Formula & Space group & Case & Functional & Remark & Result & experimental value \\
\hline
ordered In0.5Ga1.5O3 & #8 & (100)-plane biaxial strain: -2.4% & PBEsol & - & strain energy Es 3.580 meV atom⁻¹; average in-plane stress (tensile positive) -0.818 GPa & - \\
InCr2SbO6 & #146 & - & r2SCAN & - & calculated E_CBM − E_VBM over the mesh k-points only (may exceed the true Eg, taken as 0 if below 0.1 eV) 1.11 eV & - \\
ordered Ga0.25Al0.75N & #6 & ordered, space group Pm, 42% unlike pairs & PBEsol & - & V/N 10.7 A^3/atom & - \\
ordered Ga2Se1.5Te1.5 & #6 & - & PBEsol & - & density ρ 5.323 g/cm3; average nearest-neighbour interatomic distance 2.505 Å; a-axis lattice constant 10.37 Å; b-axis lattice constant 3.851 Å; length of lattice vector c 14.04 Å; angle β between the conventional lattice vectors a and c 90.55 degrees & - \\
ordered Ge0.5Sn0.5SSe & - & ultrathin sheet, uniaxial strain εxx = -1.2%, x ∥ shortest lattice vector & r2SCAN & - & E_vac − E_VBM 6.13 eV & - \\
Zr2N2S & #194 & P = 4.5 GPa & PET-MAD-S 1.6+D3(BJ) (machine-learned potential) & - & V/N 14.0 A^3/atom & Zr2N2S (P63/mmc) at ambient pressure: volume = 14.47 Å³/atom (diffraction) \\
tantalum disulfide & #58 & constrained to the RuS2 lattice & PBE & - & density of states N(E) averaged over approximately EF ± 0.2 eV 0.713 states/eV per atom & - \\
CoPt2Ni & #47 & (001)-plane biaxial strain: -3% & PBEsol & - & a-axis lattice constant 2.587 Å; b-axis lattice constant 3.508 Å; length of lattice vector c 5.481 Å; density ρ 16.95 g/cm3; average nearest-neighbour interatomic distance 2.573 Å; minimum distance from Ni to its nearest neighbors 2.577 Å & - \\
sodium yttrium fluoride & #166 & - & PBE0@PBE & - & calculated Eg^dir 10.05 eV & - \\
Li2NbPO6 & #146 & - & LDA & - & V/N 9.2 A^3/atom & - \\
ZnTlAlO4 & #160 & - & PBE & - & electron band mass 0.20 m_0 & - \\
ordered AsSeBr0.25Cl0.25I0.5 & - & ultrathin sheet, uniaxial strain εxx = +0.75%, x ∥ shortest lattice vector & HSEsol & - & calculated Eg^dir 2.031 eV & - \\
VWN2 & P-3m1 & - & LDA & doubtful: it includes the strain energy of another functional's geometry & ΔHf -1.13 eV atom⁻¹ & - \\
Sc3TlN & Pm-3m & - & PBEsol & - & V/N 17.3 A^3/atom & - \\
CuH & P63mc & - & GW (G0W0 from LDA) & - & calculated Eg^dir 1.819 eV & - \\
TmCo3Ag2 & #191 & - & PET-OMat-S (machine-learned potential) & - & ΔHf 0.08 eV atom⁻¹ & - \\